Computed values

Au2Al2SeS3 in C2; DFT-HSE06; volume: 22 Å³/atom
CdSnTe<sub>2</sub> in #166; r2SCAN+rVV10; volume: 30 Å³/atom
KCaBN<sub>2</sub> in #119; DFT-HSE06; volume: 21 Å³/atom
TiCr<sub>2</sub> in #227, biaxial ε<sub>∥</sub> = -3%, (001) plane; OFR2; volume: 13 Å³/atom; vs experiment: unstrained TiCr2 (P63/mmc): volume 14.05 Å³/atom (diffraction)
ordered Ba<sub>0.5</sub>Sr<sub>0.5</sub>MoO<sub>4</sub> in #6, biaxial ε<sub>∥</sub> = -0.8%, (100) plane; r2SCAN+SOC; volume: 16 Å³/atom
MgTiPtIr in #216; WC; volume: 15 Å³/atom
Al2PAs in P3m1; SevenNet-0+D3(BJ) (machine-learned potential); volume: 22 Å³/atom
ZrTaMn<sub>2</sub> in #65; SevenNet-l3i5 (machine-learned potential); volume: 16 Å³/atom
Ca<sub>2</sub>CuO<sub>3</sub> in #71, biaxial ε<sub>∥</sub> = +2%, (100) plane; DFT-HSE06; volume: 13 Å³/atom; vs experiment: unstrained Ca2CuO3 (Immm): volume 12.56 Å³/atom (diffraction)
ordered Sn<sub>0.5</sub>Ge<sub>0.5</sub>O<sub>2</sub> in #119, biaxial ε<sub>∥</sub> = -1.6%, (001) plane; rigid-ion Morse (force field); volume: 12 Å³/atom
ordered ZnS<sub>0.5</sub>Te<sub>0.5</sub> in #156, +1% strain applied along the [11-20] axis; DFT-HSE06; volume: 24 Å³/atom
SrO<sub>2</sub> in #63, -1% strain applied along the [100] axis; SevenNet-l3i5 (machine-learned potential); volume: 18 Å³/atom; vs experiment: unstrained SrO2 (I4/mmm): volume 13.76 Å³/atom (diffraction)
HfNb in P21/m; DFT-HSE06; volume: 20 Å³/atom
BaPbWO<sub>6</sub> in #149; r2SCAN+rVV10; volume: 16 Å³/atom
Lu2Si2O7 in C2/m, at 8 GPa; DFT-r2SCAN; volume: 12 Å³/atom; vs experiment: Lu2Si2O7 (C2/m) at ambient pressure: volume 12.51 Å³/atom (293 K, diffraction)
KCdSbCl<sub>6</sub> in #149, biaxial ε<sub>∥</sub> = -3%, (0001) plane; SevenNet-0+D3(BJ) (machine-learned potential); volume: 30 Å³/atom
SrZn3Al4 in P4/mmm; HSEsol; volume: 19 Å³/atom
NaAsF6 in R-3; DFT-PBEsol; volume: 14 Å³/atom
Ca<sub>3</sub>GeO in #74, biaxial ε<sub>∥</sub> = +2.25%, (001) plane; r2SCAN+D3(BJ); volume: 21 Å³/atom; vs experiment: unstrained Ca3GeO (Pm-3m): volume 21.14 Å³/atom (diffraction)
Co3GeAl2 in P4/mmm; DFT-r2SCAN; volume: 12 Å³/atom
Li<sub>2</sub>TaBiO<sub>6</sub> in #146, biaxial ε<sub>∥</sub> = +1.5%, (0001) plane; r2SCAN+rVV10; volume: 11 Å³/atom
Zr<sub>2</sub>TaCN in #5; DFT-HSE06; volume: 14 Å³/atom
VRh<sub>2</sub> in #63; DFT-r2SCAN; volume: 13 Å³/atom
ordered Sn<sub>0.875</sub>Ge<sub>0.125</sub> in #8; PET-MAD-S 1.6 (machine-learned potential); volume: 34 Å³/atom
Bi<sub>2</sub>PS in #166; DFT-HSE06; volume: 25 Å³/atom
HgF<sub>2</sub> in #62; DFT-PBEsol; volume: 13 Å³/atom; vs experiment: HgF2 (Fm-3m): volume 14.17 Å³/atom (diffraction)
KYSe<sub>2</sub> in #164; DFT-PBEsol; volume: 29 Å³/atom
Mg<sub>2</sub>BeCd<sub>3</sub>Te<sub>6</sub> in #156; DFT-r2SCAN; volume: 33 Å³/atom
zinc-blende BeTe, +0.75% strain applied along the [001] axis; DFT-r2SCAN; volume: 23 Å³/atom
Hf2SSe2Te in P3m1; DFT (LDA); volume: 24 Å³/atom
Y<sub>3</sub>TeS<sub>2</sub> in #164; DFT-r2SCAN; volume: 24 Å³/atom
BaAl<sub>2</sub>ZrO<sub>6</sub> in #164; DFT-PBEsol; volume: 13 Å³/atom